First-principles data

crystal & space group & case & method & remark & result & experimental value \\
\hline
Gd3AuO6 & P-1 & - & r²SCAN & - & V/N 14.1 Å3/atom & volume 14.15 Å³/atom (diffraction) \\
scandium hafnium nitride (ScHf$_{6}$N) & C2/c, #15 & - & r²SCAN & - & elongation of the Wulff shape 1.02; Wulff shape flatness 1.03; area fraction of the dominant facet family in the Wulff shape 17 %; Wulff-averaged surface energy 2.01 J m⁻²; nanoparticle formation energy (size 5 nm) -0.199 eV atom⁻¹; particle sphericity from the Wulff construction 0.96 & - \\
NaTlBi & Pnma & - & r²SCAN+rVV10 & - & net magnetic moment μ 0.00 Bohr magnetons per atom & - \\
Ti13Co8Al9 & R3m & (10-14) surface & r²SCAN & - & E$_{surf}$ 2.28 J m⁻² & - \\
barium titanium sulfide (Ba$_{2}$TiS$_{4}$) & Pnma, #62 & - & G0W0 with spin-orbit coupling & - & calculated band-gap energy 3.55 eV & - \\
rhodium germanide (Rh$_{3}$Ge$_{4}$) & Pnma, #62 & (1 1 1)-oriented surface & r²SCAN & - & E$_{surf}$ 1.27 J m⁻² & - \\
lithium nickel nitride (LiNiN) & P4/mmm, #123 & - & r²SCAN & - & E$_{f}$ -0.15 eV atom⁻¹ & - \\
Ga$_{2}$Al$_{4}$O$_{8}$(O$_{2}$) & Pnnm, #58 & Mg incorporated on the Al sublattice & the study of a defect (r²SCAN, against HSE06's band edges, with one trapped carrier's self-interaction removed) & - & energy of formation of the defect with the Fermi energy at the gap centre, in the growth limit that favours it 0.45 eV & - \\
strontium bismuth telluride (SrBi$_{2}$Te$_{4}$) & R$\bar{3}$m, #166 & - & HSE & - & calculated band-gap energy 1.12 eV & - \\
barium zinc oxide (Ba$_{2}$ZnO$_{3}$) & C2/c, #15 & Fe at an interstitial site & r²SCAN, against HSE06's band edges & - & donor CTL below the CB minimum 1.35 eV; deepest defect energy level (above the VBM or below the CBM, whichever is closer) 2.17 eV & - \\
Na$_{2}$Fe(SO$_{4}$)F$_{3}$ & P2$_{1}$/m, #11 & - & r²SCAN+U & - & net magnetic moment μ 0.00 Bohr magnetons per atom & - \\
CdZr(AsO$_{4}$)$_{2}$ & C2/m, #12 & - & r²SCAN+rVV10 & - & net magnetic moment μ 0.00 Bohr magnetons per atom & - \\
calcium copper sulfide (CaCu$_{2}$S$_{2}$) & P$\bar{3}$m1, #164 & - & r²SCAN+rVV10 & - & V/N 16.8 Å3/atom & - \\
dysprosium palladium germanide (Dy$_{2}$Pd$_{2}$Ge$_{3}$) & Cmcm, #63 & (1 1 2)-oriented surface & r²SCAN & on (112), next to Dy and Pd & DFT-r2SCAN reaction barrier for H$_{2}$ dissociation from the adsorbed molecular precursor 0.28 eV; DFT-r2SCAN reaction barrier for H$_{2}$ dissociation starting from the free molecule and clean surface 0.062 eV; energy of dissociatively adsorbed H$_{2}$ with adjacent fragments, using the r²SCAN functional -0.39 eV; r²SCAN transition state energy for dissociative chemisorption of H$_{2}$ 0.06 eV & - \\
Ba3Ga2O6 & C2/c & neutral O vacancy, O-rich & r²SCAN & - & formation energy 3.97 eV & - \\
calcite-type CdCO$_{3}$ & - & - & r²SCAN+rVV10 & - & net magnetic moment μ 0.00 Bohr magnetons per atom & - \\